Calculations on a sheet of FeI2 (+2% uniaxial strain along a shortest lattice vector) with DFT-LDA yield an E_vac − E_F of 5.10 eV. With HSE03, we obtain for Sn₂InCuO₆ (space group Pmm2, No. 25) (+2.4% uniaxial strain along [001], other dimensions held) a theoretical E_g of 0.00 eV. Calculations on Fe2Co5Ni (space group P4/mmm) (+1% uniaxial strain along [001]) with EAM (force field) yield a volume of 11.2 Å³/atom. Calculations on Al₃FeY₂ (space group R-3m, No. 166) with r2SCAN+rVV10 yield a magnetic moment of 0.41 μB/atom. Calculations on SnZr₂Hf₂S₁₀ (space group P-3m1, No. 164) (+0.75% biaxial strain in the (0001) plane) with DFT (PBEsol) yield a CBM effective mass of 0.54 mₑ. Calculations on cubic BiBa₂SbO₆ (+2% uniaxial strain along [111]) with DFT (PBE) yield a volume of 16.4 Å³/atom. Experimentally, unstrained BiBa2SbO6 (Fm-3m) has a volume of 15.79 Å³/atom (diffraction). Calculations on InF₃ (space group R-3c, No. 167) with DFT (PBE) yield a wavenumber of the lowest-lying optical phonon at the Brillouin zone centre (negative if imaginary) of 95.13 1/cm, a relative permittivity ε_r (electronic contribution, averaged over directions) of 2.271, a long-wavelength refractive index n_∞ averaged over polarisation directions of 1.507 and an optical birefringence (extraordinary minus ordinary) of 0.012. In the lab, InF3 (R-3c) shows a refractive index of 1.453 (at 589 nm, only one index listed). Calculations on Ni₃Pt₂Co₃ (space group Pm, No. 6) with LAK yield a mean density of states in a window of roughly ±0.2 eV centred on E_F of 0.802 states/eV per atom, a DOS spin polarization near E_F of -65.70 % and a maximum local spin moment of 2.087 μ_B.